First-principles data

## hafnium oxide in I41/amd, tetragonal, on the lattice of TiO2
SevenNet-0 (machine-learned potential) results
remark: without LO-TO splitting
highest zone-center phonon: 851 cm⁻¹
experiment: unstrained HfO2 (P21/c): highest zone-centre phonon = 773 cm⁻¹ (Raman scattering)

## ordered Mg0.5Zn2.5Sb2 in P-42m, tetragonal
PET-OMat-S (machine-learned potential) results
remark: without LO-TO splitting
highest zone-center phonon: 217 cm⁻¹

## Cd3In2O6 in R3m, rhombohedral
MACE-MPA-0 (machine-learned potential) results
remark: without LO-TO splitting
highest zone-center phonon: 537 cm⁻¹

## KLaTe2 in R-3m
DFT-PBEsol results
remark: without LO-TO splitting
highest zone-center phonon: 146 cm⁻¹

## SrZrPt2Bi2 in R3m, rhombohedral
PET-MAD-S 1.6 (machine-learned potential) results
remark: without LO-TO splitting
highest zone-center phonon: 210 cm⁻¹

## FeB2 in Pnma, -1% biaxial strain in the (010) plane
PET-OMat-S+D3(BJ) (machine-learned potential) results
remark: without LO-TO splitting
highest zone-center phonon: 964 cm⁻¹

## hafnium disulfide, 2D form, +3% biaxial strain in its plane
PET-OMat-S (machine-learned potential) results
remark: without LO-TO splitting
highest zone-center phonon: 296 cm⁻¹

## calcium zirconate in P3m1, trigonal, +1% biaxial strain in the (0001) plane
SevenNet-l3i5+D3(BJ) (machine-learned potential) results
remark: without LO-TO splitting
highest zone-center phonon: 629 cm⁻¹